Simulation summary

crystal	symmetry	case	theory	remark	result	observed
rhombohedral CrNaSe2	R-3m	(11-20) face, 7.6 Å film	DFT-LDA	-	largest spin moment on one atom 3.072 μB	-
trigonal AlGa2N4Sc	P3m1	neutral V_Ga (site 1 of 2), 32-atom cell	HSE06 hybrid DFT	-	largest spin moment on one atom 0.570 μB	-
vanadium(III) oxychloride	-	nanosheet	HSE06 hybrid DFT	-	largest spin moment on one atom 1.863 μB	-
chalcopyrite silver gallium telluride	-	Pb_Ga, 1 in 8	HSE06 hybrid DFT	-	largest spin moment on one atom 0.100 μB	-
MgCr2S4	Fd-3m	-	DFT-LDA	-	largest spin moment on one atom 2.731 μB	-
ilmenite-type cobalt titanate	-	(0001) face, 9.3 Å film	r2SCAN meta-GGA	-	largest spin moment on one atom 2.529 μB	-
MgNiO2	R-3m	-	DFT-LDA	-	largest spin moment on one atom 1.506 μB	-
rock-salt thallium bromide	Fm-3m	neutral H_i, 32-atom cell	DFT (PBEsol)	doubtful	largest spin moment on one atom 0.317 μB	-
HfSi2N4	Pm	neutral N vacancy (site 2 of 8), 28-atom cell	rSCAN	-	largest spin moment on one atom 0.164 μB	-
triclinic MgMn4O6	P-1	-	DFT-LDA	-	largest spin moment on one atom 4.505 μB	-
MoF3	R-3c	Mn substituting for Mo, 1 in 8	DFT (PBEsol)	doubtful	largest spin moment on one atom 4.381 μB	-
cubic CoFe	Pm-3m	-	DFT (PBE)	-	largest spin moment on one atom 2.719 μB	ordered moment = 3 μB (CuZn type, for Fe, ordered state)
tetragonal Cr2MnO4	I4_1/amd	-	DFT (PBEsol)	-	largest spin moment on one atom 4.179 μB	-
monoclinic vanadium tetrafluoride	P2_1/c	nanosheet, 1 layer	DFT-LDA	-	largest spin moment on one atom 1.069 μB	-
monoclinic iron phosphate	P2_1/c	-	DFT (PBEsol)	-	largest spin moment on one atom 3.997 μB	FePO4 (Pnma): ordered moment = 4.15 μB (for Fe, at 2 K, by neutron diffraction, on a powder)
rhombohedral AlCr2O6V	R3	-	r2SCAN meta-GGA	not the ground state	largest spin moment on one atom 2.459 μB	-
orthorhombic F4MnZn	Cmmm	-	DFT (PBE)	-	largest spin moment on one atom 4.472 μB	-
Mg5ZnO6	P2/m	N substituting for O (site 1 of 4), 1 in 12	PBE+D3(BJ)	-	largest spin moment on one atom 0.605 μB	-
rhombohedral Al2O6ScTi	R3	-	DFT (PBEsol)	-	largest spin moment on one atom 0.640 μB; energy of mixing from ScAlO3 and TiAlO3 in the R3c structure 18.81 meV/atom	-
tetragonal Hf2NbO8V	I-4	-	rev-vdW-DF2	-	largest spin moment on one atom 1.762 μB	-
cubic ordered EuSe0.25S0.75	Pm-3m	-	DFT (PBEsol)	-	largest spin moment on one atom 6.545 μB; energy of mixing from EuS and EuSe in the Fm-3m structure 14.77 meV/atom	-
orthorhombic AlCl2CrO2	Pmm2	-	optB86b-vdW+U	-	largest spin moment on one atom 2.952 μB	-
O3-type NaCrS2	R-3m	(11-20) surface, 5.3 Å film	DFT (PBE)	-	largest spin moment on one atom 2.966 μB	-
triclinic C2CuN2S2	P-1	nanosheet, 1 layer	PBE+D3(BJ)	not the ground state	largest spin moment on one atom 0.422 μB	-